First-principles data

At the HSE06@PBE level, a sheet of W2MoS6 (Cm) (2 layers) shows a computed energy band gap of 1.9 eV.
According to TPSS, Cr1 N3 Ti2 (C2/m) has a computed energy band gap of 0.0 eV.
At the DFT-LDA level, the (110) Ge2 W1 surface (I4/mmm) (thickness t = 14.0 Å) shows a computed energy band gap of 0.0 eV.
According to HSEsol, In2Al3As5 (Imm2) has a computed energy band gap of 1.5 eV.
At the HSE06@PBE level, the (11-20) Al2 As1 Ga1 P2 surface (P3m1) (thickness t = 7.8 Å) shows a computed energy band gap of 1.9 eV.
According to PBE0@PBE, a 2D sheet of Ir1 S4 Ta1 (Pmn2<sub>1</sub>) (2 layers thick) (remark: doubtful: the step to a band edge, which was taken from another method's bands, may not hold here) has a computed energy band gap of 1.7 eV.
According to DFT (r2SCAN), the (110) cubic LaH<sub>3</sub> surface (thickness t = 11.7 Å) has a computed energy band gap of 1.2 eV. In experiments on bulk LaH3 (Fm-3m), the optical gap is 1.87 eV.
According to hybrid DFT (HSE06), the (010) Hf1 O4 Ti1 surface (Pc) (thickness t = 4.7 Å) has a computed energy band gap of 5.5 eV. Measurements on Hf1 O4 Ti1 (orthorhombic, Pbcn) find an optical gap of 3.42 eV (nanostructure, nanocrystalline sputtered film, allowed indirect transition, optical transmission).
At the HSE06@PBE level, the (111) diamond cubic Si surface (Fd-3m) (12.6 Å slab, dangling bonds saturated with H) shows a computed energy band gap of 1.6 eV. Experiment gives bulk Si (diamond structure, Fd-3m) a band gap of 1.12 eV.
At the PBE0 level, a 2D sheet of In2 S1 Se1 (P-3m1) (1 layer thick) shows a computed energy band gap of 3.3 eV.
At the PW91 level, Hg2AlIn3Se8 (C2) shows a computed energy band gap of 0.8 eV.
According to DFT (PBEsol), gudmundite (FeSbS) has a computed energy band gap of 0.6 eV.
According to DFT (PBE), Ba1 Ca8 Sr1 (P4/m) has a computed energy band gap of 0.0 eV.
At the DFT (PBE) level, Cd1 Cu2 Sn1 (P-6m2) shows a computed energy band gap of 0.0 eV.
At the DFT (PBE) level, the (100) surface of CaCu2Si2 (I4/mmm) (8.1 Å film) shows a computed energy band gap of 0.0 eV.
According to DFT (PBEsol), As2 In2 Sr1 (P6<sub>3</sub>/mmc) has a computed energy band gap of 0.0 eV.
At the DFT (PBEsol) level, the (110) Ge surface (Ia-3) (4.9 Å slab, dangling bonds saturated with H) shows a computed energy band gap of 1.4 eV.
According to DFT (PBE), Cd2 S1 Se1 (P3m1) has a computed energy band gap of 0.7 eV.
At the hybrid DFT (HSE06) level, the (110) B2 ScRh surface (Pm-3m) (thickness t = 9.0 Å) shows a computed energy band gap of 0.0 eV. Experiment gives bulk ScRh (CsCl type, Pm-3m) a band gap of 0 eV (a metal, no gap).
According to DFT (r2SCAN), the (111) surface of Au (Fm-3m) (9.6 Å film) has a computed energy band gap of 0.0 eV. In experiments on bulk Au (Fm-3m), the band gap is 0 eV (a metal, no gap).
According to HSE06@PBE, ilmenite-type LiTaO<sub>3</sub> has a computed energy band gap of 6.3 eV. In the lab, LiTaO3 (R3c) shows a band gap of 4.7 eV.
At the revPBE+D3(BJ) level, the (110) rock-salt InTe surface (thickness t = 13.1 Å) shows a computed energy band gap of 0.0 eV. Experimentally, bulk InTe (tetragonal TlSe-type, I4/mcm) has a band gap of 0.4 eV (77 K, scanning tunnelling spectroscopy).
At the DFT (PBEsol) level, BaSb2O6 (P-31m) shows a computed energy band gap of 2.7 eV.
According to HSE06@PBE, Mg1 Te2 Zn1 (Pmc2<sub>1</sub>) has a computed energy band gap of 2.3 eV.
According to DFT (PBEsol), cubic perovskite SrNbO3 (Pm-3m) has a computed energy band gap of 0.0 eV.
According to DFT (PBEsol), the (010) Cu1 O3 Sr2 surface (Immm) (thickness t = 5.9 Å) has a computed energy band gap of 0.0 eV. Experimentally, bulk Cu1 O3 Sr2 (Immm) has an optical gap of 1.5 eV (roughly, the absorption edge, at an unstated temperature).
At the DFT-LDA level, the (010) surface of Na2Bi2S3Te (Cm) (6.3 Å film) shows a computed energy band gap of 0.4 eV.
At the DFT (PBE) level, the (101) surface of AlIn (P4/mmm) (5.1 Å film) shows a computed energy band gap of 0.0 eV.
At the AM05 level, Ta2O5 (Cmmm) shows a computed energy band gap of 2.2 eV. In the lab, Ta2O5 (phase not stated) shows a band gap of 4.0 eV (approximate).
At the optB88-vdW level, wurtzite CdSe (P6<sub>3</sub>mc) shows a computed energy band gap of 0.5 eV. Experimentally, it has a band gap of 1.74 eV (300 K).
At the GW (G0W0 from PBE) level, CaCl2-type CaBr<sub>2</sub> shows a computed energy band gap of 6.8 eV.
According to DFT (PBE), the (100) surface of FeNiSi2 (P21) (4.5 Å film) (remark: doubtful: the gap is so narrow that the bands may be crossed or inverted) has a computed energy band gap of 0.1 eV.